{"compound": "monoclinic barium lanthanum bismuth chloride BaLaBiCl8", "space_group": "C2, no. 5", "method": "AM05", "remark": "doubtful: the cell and its end members may not have kept one structure", "energy of mixing from BaLa2Cl8 and BaBi2Cl8 in the C2/m structure [meV/atom]": 1.364}
{"compound": "InSe", "space_group": "Pnnm", "measured": "InSe (phase not stated): formation enthalpy = -118 kJ/mol (powder, 298.15 K, uncertainty 13 kJ/mol, auxiliary data not documented, oxygen combustion calorimetry)", "method": "PBEsol+D3(BJ)", "remark": "doubtful: it includes the strain energy of another functional's geometry", "energy of formation [eV/atom]": -0.39}
{"compound": "D022 VNi3", "space_group": "I4/mmm, no. 139", "method": "GGA-PBE", "remark": "doubtful: it includes the strain energy of another functional's geometry", "energy of formation [eV/atom]": -0.23}
{"compound": "SnSiO4", "space_group": "I-4", "system": "Sb substituting for Si, 1 in 5", "method": "GGA-PBEsol", "lattice constant a [Å]": 5.361, "lattice constant c [Å]": 7.822, "mean distance from the doped site to its 4 nearest neighbours [Å]": 1.957, "change in volume per atom [%]": 5.111}
{"compound": "monoclinic tantalum tin selenide TaSnSe4", "space_group": "P2/m, no. 10", "system": "freestanding sheet, 1 layer", "method": "r2SCAN+rVV10", "cleavage energy [J/m2]": 0.31}
{"compound": "(11-20)-oriented trigonal ordered AlP0.5Sb0.5 surface", "space_group": "P3m1, no. 156", "system": "4.1 Å film", "method": "WC", "electron affinity [eV]": 3.69}
{"compound": "orthorhombic ordered In0.5Ga0.5P0.25As0.5Sb0.25", "space_group": "Pmm2, no. 25", "method": "GGA-PBEsol", "remark": "doubtful", "shear modulus (Hill average) [GPa]": 31.13, "Young's modulus (Hill average) [GPa]": 79.45, "Poisson's ratio (Hill average)": 0.276, "Vickers hardness (empirical estimate) [GPa]": 4.701, "longitudinal speed of sound in a polycrystal [km/s]": 4.340, "transverse speed of sound in a polycrystal [km/s]": 2.414}
{"compound": "tetragonal Ir-Co-Al compound IrCoAl4", "space_group": "P4/mmm, no. 123", "method": "GGA-PBEsol", "density of states within about 0.4 eV of the Fermi level [states/eV per atom]": 0.383}
{"compound": "orthorhombic Ag1 Au1 Hg2 I2 Te2", "space_group": "Pmc2_1, no. 26", "method": "r2SCAN0", "remark": "doubtful: it includes the strain energy of another functional's geometry", "energy of mixing from AgHgTeI and AuHgTeI in the Pmma structure [meV/atom]": -3.918}
{"compound": "orthorhombic TiOBr (titanium oxybromide)", "space_group": "Pmmn, no. 59", "measured": "volume = 18.77 Å³/atom (diffraction)", "method": "r2SCAN+rVV10", "volume [Å³/atom]": 17.9}
{"compound": "hexagonal Br1 I1 La1", "space_group": "P-6m2, no. 187", "system": "neutral Br-on-I antisite, 24-atom cell, from the pure elements", "method": "PBE+D3(BJ)", "defect formation energy [eV]": -0.42}
{"compound": "(001)-oriented face-centered cubic palladium surface", "system": "13.8 Å film", "measured": "Pd (fcc, Fm-3m): mean surface energy = 2.1 J/m²", "method": "PET-OMat-S (machine-learned potential)", "surface energy [J/m2]": 1.48}